First-principles data

compound  space group  case  theory  computed electronic band gap [eV]  observed
tetragonal NiRuAl2  I-4m2  -  PBEsol  0.0  -
TlLaSTe  R3m  on the lattice of KLaSTe  vdW-DF3-opt2  1.4  -
rhombohedral Sr3Y4O9  R3  -  rSCAN  4.2  -
trigonal Rb2PdF6  P-3m1  at 5 GPa  TPSSh  3.6  -
tetragonal MoIr2Zn  P4/mmm  -  HSE06  0.0  -
tetragonal Sr2ScO4  I4/mmm  -  LAK  0.0  -
RbCdIrH6  F-43m  -  r2SCAN  3.1  -
rhombohedral LuTeF  R-3m  -  HSE06  1.1  -
monoclinic MgBiS2Br  C2/m  -  HSE06  3.0  -
monoclinic RbKTl2In4Te4  C2/m  -  PBEsol  0.0  -
trigonal Be6S5O  P31m  +1.6% biaxial strain in the (0001) plane  HSE06  4.6  -
tetragonal La2AuAl7  P4mm  -  r2SCAN  0.0  -
BeCd5Se2Te4  P3m1  -  LC-ωPBE  5.5  -
tetragonal RbK3S2  P-4m2  -  PBEsol  2.2  -
cubic Li2O  Fm-3m  +2.4% biaxial strain in the (110) plane, other dimensions held  LDA  4.8  unstrained Li2O (Fm-3m): optical gap 6.6 eV (optical absorption)
orthorhombic BeCdSeTe  Pmm2  +1.5% uniaxial strain along [001]  PBEsol  0.9  -